crystal	space group	case	method	remark	result	experiment
AlB3SbAs3	Pm	-	SCAN	-	hole effective mass (harmonic mean over directions) 0.275 m_0	-
HfCo3	Pm-3m	on the lattice of HfIr3	HSE06	-	magnetic moment per atom 1.2 μB/atom	unstrained HfCo3 (C15, Fd-3m): saturation moment per atom = 0.09 μB
Ta2WVC4	Cmmm	-	HSE06	doubtful: it includes the strain energy of another functional's geometry	ΔH_f -0.4 eV/atom	-
Sn2GeC9	P3m1	-	r2SCAN+rVV10	-	DOS within ~0.4 eV of E_F 0.164 states/eV per atom	-
PtSn4	Ccce	-	HSE06	-	DOS within ~0.4 eV of E_F 0.261 states/eV per atom	-
Mo2Co3Ag	P-6m2	on the lattice of Mo2Co3Ni	PBEsol	doubtful: the cells may be in different spin or electronic states, so their differences needn't come from the stated change; without LO-TO splitting	highest Γ-point phonon frequency 326 cm^-1	-
Mn2Fe2HfZrSi4	C222	+5.4% shear strain between [010] and [001]	r2SCAN	-	lowest zone-centre optic mode frequency (negative when imaginary) 105.2 cm^-1	-
Zr2VSi2	P4/mbm	-	SevenNet-0 (machine-learned potential)	-	elastic constant C44 72.01 GPa; Hill-averaged Poisson ratio 0.349; polycrystalline longitudinal elastic wave velocity v_l 6.222 km s⁻¹; transverse acoustic velocity v_T in polycrystalline form 2.999 km s⁻¹; Debye temperature from elastic wave velocities 389.1 K	-
anti-CdI2-type Ti2O	P-3m1	+4.5% [11-20]/[1-100] shear strain	r2SCAN	-	lowest zone-centre optic mode frequency (negative when imaginary) 159.2 cm^-1	-
NbWTa2Si4	Pmm2	-	BEEF-vdW	doubtful: it includes the strain energy of another functional's geometry	ΔH_f -0.2 eV/atom	-
Ca3Li2Al	P4/mmm	-	PBEsol	-	V/N 28 Å^3/atom	-
CH4	I-43m	-	PET-OMat-S+D3(BJ) (machine-learned potential)	without LO-TO splitting	highest Γ-point phonon frequency 3084 cm^-1	-
TaHfInC	P-3m1	-	r2SCAN	-	ρ(300 K) 39 uOhm cm	-
TaPd6Zn	P4/mmm	-	MACE-MPA-0 (machine-learned potential)	-	Hill-averaged shear modulus G_H 75.84 GPa; VRH Young's modulus 199.0 GPa; elastic constant C11 253.2 GPa; elastic constant C12 146.2 GPa; elastic constant C13 138.0 GPa; elastic constant C33 238.3 GPa	-
CoSi2	I4/mcm	-	RPA@PBEsol	doubtful: it includes the strain energy of another functional's geometry	ΔH_f -0.2 eV/atom	CoSi2 (Fm-3m): formation enthalpy = -102.9 kJ/mol
Ba2InO3F	P4/nmm	-	SevenNet-0 (machine-learned potential)	-	lowest zone-centre optic mode frequency (negative when imaginary) 35.03 cm^-1	-
ZrNi5	Cmmm	ε_[010] = -0.8%, uniaxial	PET-OMAD-S (machine-learned potential)	-	lowest zone-centre optic mode frequency (negative when imaginary) 135.7 cm^-1	-
Hf2Cd	I4/mmm	cell parameters taken from Hf2Sb	rMS-RPBEl	-	DOS within ~0.2 eV of E_F 0.961 states/eV per atom; average band velocity magnitude at E_F 3.765 10⁵ m/s	-
YSc2InN4	I4/mmm	-	PBEsol	doubtful	hole effective mass (harmonic mean over directions) 0.435 m_0	-
MgCu2GeSe4	I-42m	ε_[001] = +3%, uniaxial	revPBE0	-	calculated energy band gap 1.8 eV	-
CsH2N	Cm	(100) in-plane biaxial strain of +2%, no out-of-plane cell relaxation	PBEsol	without LO-TO splitting	highest Γ-point phonon frequency 3357 cm^-1	-
PtAgCuAl3	Pmm2	-	HISS	-	calculated energy band gap 0.0 eV	-
Sc4SnN2S	P-6m2	-	PET-MAD-S 1.6 (machine-learned potential)	-	V/N 15 Å^3/atom	-
TaS2	R-3m	(0001) plane strained biaxially by -1.6%	rVV10	without LO-TO splitting	highest Γ-point phonon frequency 366 cm^-1	unstrained TaS2 (2H, P63/mmc): highest zone-centre phonon = 400 cm⁻¹ (Raman spectroscopy)
NbNi2	Immm	+3.6% biaxial strain in the (001) plane	MS1	-	V/N 13 Å^3/atom	-
TaSnSSe3	P3m1	+3% [11-20]/[1-100] shear strain	HSE06+D3(BJ)	-	calculated energy band gap 0.0 eV	-
Pb3ZnSe3Te	R3m	-	HSE06	-	calculated lowest direct band-gap energy E_dir 1.051 eV	-
MgCuIn	F-43m	-	r2SCAN	-	mass per unit volume 5.619 g/cm3; mean nearest-neighbour distance 2.689 angstrom; lattice parameter a 6.211 angstrom; mean bond length between the Cu site and its 8 nearest neighbours 2.689 angstrom	-
Li2MgHgAs2	P-4m2	-	PBEsol	without LO-TO splitting	highest Γ-point phonon frequency 363 cm^-1	-
CdCN2	R-3m	(0001) plane strained biaxially by -0.5%	LDA	-	orientationally averaged electronic relative permittivity ε_r,∞ 4.592; isotropically averaged refractive index n(λ → ∞) 2.143; optical anisotropy Δn (n_e − n_o) 0.734	-
Ti4GaGe	P4/mmm	-	r2SCAN	-	ΔH_f -0.5 eV/atom	-
CaMg3La2	P4/mmm	on the lattice of SrMg3La2	PBEsol	-	DOS within ~0.2 eV of E_F 0.947 states/eV per atom; polarization-averaged intraband plasma energy 2.690 eV; Drude plasma frequency for light polarized in the basal plane 2.660 eV; intraband plasma frequency ω_p (E ∥ c) 2.749 eV; orientation-averaged ρλ product 22.59 10⁻¹⁶ Ω m²; product of resistivity and electron mean free path in the ab plane 22.37 10⁻¹⁶ Ω m²	-